1. La2Te2HF (P-6m2): rSCAN formation energy -2.3 eV/atom
2. CaH2 (Fm-3m, #225): HSE06 lattice constant a 5.426 Å, density 1.750 g/cm³, mean distance to the nearest neighbour 2.350 Å, shortest distance from Ca to its first shell of neighbours 2.350 Å, longest distance from Ca to its first shell of neighbours 2.350 Å; vs experimental value: CaH2 (distorted PbCl2 type, Pnma): density = 1.9 g/cm³
3. In3GaAs3Sb (Cm): PET-MAD-S 1.6+D3(BJ) (machine-learned potential) bulk modulus 54 GPa
4. monoclinic AlNbO4: DD-RSH-CAM calculated band gap 6.8 eV
5. Ta7Ru (I4/mmm): r2SCAN bulk modulus 218 GPa
6. CS14 (R-3m, #166): HSE06+D3 (remark: without LO-TO splitting) highest zone-center phonon frequency 1569 cm-1
7. Rb3RhClF5 (Cm, #8): r2SCAN+SOC formation energy -2.4 eV/atom
8. Li2SiO3 (Cmc21, #36), +1.2% axial strain in the [010] direction: PBEsol lowest optical phonon at the zone centre (negative if imaginary) 202.2 cm⁻¹, mean electronic relative permittivity 2.718, long-wavelength refractive index (mean over directions) 1.649; vs experimental value: unstrained Li2SiO3 (Cmc21): refractive index = 1.604 (greatest principal value)
9. VTi2NbO8 (Cmm2, #35): r2SCAN density 4.743 g/cm³, mean distance to the nearest neighbour 1.949 Å, lattice constant a 6.525 Å, lattice constant b 6.565 Å, lattice constant c 6.008 Å, mean distance from the Ti site to its 6 nearest neighbours 1.970 Å
10. PdSe2 (Pa-3, #205): HSE06+D3(BJ) density of states within about 0.4 eV of the Fermi level 0.418 states/eV per atom, energy relative to the octahedral (1T) structure 30.23 meV/atom
11. Ca3Au2Zn2Sb4 (P-3m1, #164): PBEsol formation energy -0.6 eV/atom
12. Sb2Ga2Se3Te3 (P2/m, #10): r2SCAN+D3(BJ) mean distance from the Sb site to its 6 nearest neighbours 2.903 Å
13. Cd3ZnTe4 (P-43m, #215): LDA mean electron effective mass 0.05 m_e
14. Co2NiCu3Sn2 (Pm): SevenNet-0 (machine-learned potential) lowest optical phonon at the zone centre (negative if imaginary) 84.29 cm⁻¹
15. Cu2PbGeS2Se2 (C2, #5): MACE-MPA-0 (machine-learned potential) bulk modulus 44 GPa
16. V2GaSi (P63/mmc, #194): HSE06 calculated band gap 0.0 eV
17. nantokite (CuCl): r2SCAN Poisson's ratio (Hill average) 0.419, longitudinal speed of sound in a polycrystal 4.047 km/s, transverse speed of sound in a polycrystal 1.508 km/s, elastic Debye temperature 190.2 K; vs experimental value: Poisson's ratio = 0.396 (zincblende, Hill average from single-crystal stiffnesses, ultrasonic pulse), longitudinal speed of sound = 3.512 km/s (zincblende, Hill average from single-crystal stiffnesses, ultrasonic pulse), transverse speed of sound = 1.456 km/s (zincblende, Hill average from single-crystal stiffnesses, ultrasonic pulse), Debye temperature = 179 K
18. Pb3STeSe (C2/m, #12), under biaxial strain of +1.2% in the (100) plane: HSE06 volume 30 Å³/atom
19. Pd3Ni2 (C2/c, #15), ferromagnetic order: HSE06 net magnetic moment 0.6 μB/atom
20. BaSrZrTiO6 (F-43m, #216), +4.5% axial strain in the [001] direction: PET-OMAD-S (machine-learned potential) volume 14 Å³/atom
21. Cd3S2Te (Cm), +3% biaxial strain in the (001) plane: PBEsol volume 29 Å³/atom
22. LuCu6N8 (Fm-3m), on the lattice of LuCu6O8: optB86b-vdW (remark: doubtful: the run may have ended in a false, metastable or unconverged electronic or spin state) density of states within about 0.4 eV of the Fermi level 0.652 states/eV per atom, largest spin moment on one atom 0.000 μB
23. HfTiSi4C6 (Cm): PBEsol onset of strong absorption (10 per μm) 2.309 eV, reflectance at 589 nm 37.20 %, refractive index at 589 nm 4.113, extinction coefficient at 589 nm 0.236, refractive index at 193 nm 2.103, extinction coefficient at 193 nm 1.834
24. CoNi7B4 (Amm2, #38): SevenNet-0 (machine-learned potential) (remark: without LO-TO splitting) highest zone-center phonon frequency 523 cm-1
25. C10H4Cl2N4Te4 (P21/c, #14): PET-OMat-S+D3(BJ) (machine-learned potential) (remark: doubtful: it relaxed to a cell whose proportions differ from the given one's by over 8%) volume 15 Å³/atom
26. CuO (P42/mmc, #131), under biaxial strain of +1.5% in the (110) plane: PBEsol density of states within about 0.2 eV of the Fermi level 0.558 states/eV per atom, mean Fermi velocity 3.000 10⁵ m/s, energy relative to the unstrained cell 1.967 meV/atom, mean in-plane stress, positive in tension 1.992 GPa
27. TiNb4C4 (I4/m, #87), +2% strain along the [110] axis, no transverse cell relaxation: TPSS density of states within about 0.2 eV of the Fermi level 0.480 states/eV per atom
28. Sr2PtAl (R3m): r2SCAN lattice constant a 4.335 Å, lattice constant c 25.12 Å, density 4.840 g/cm³, mean distance to the nearest neighbour 2.909 Å, shortest distance from Al to its first shell of neighbours 2.503 Å, longest distance from Al to its first shell of neighbours 2.503 Å
29. PdAu2Zn5 (I4/mmm, #139), pressure: 8 GPa: r2SCAN change in volume -5.100 %
30. Li2ThBi2 (P-3m1, #164): HSE12+SOC calculated band gap 0.2 eV
31. chalcopyrite CuGaS2 (I-42d, #122): r2SCAN formation energy -0.7 eV/atom
32. RhCoInAl (F-43m, #216): PBEsol+DMFT largest lasting moment of a d shell in the paramagnet 0.340 μB, largest instantaneous moment of a d shell 1.396 μB, mass enhancement of the quasiparticles 1.527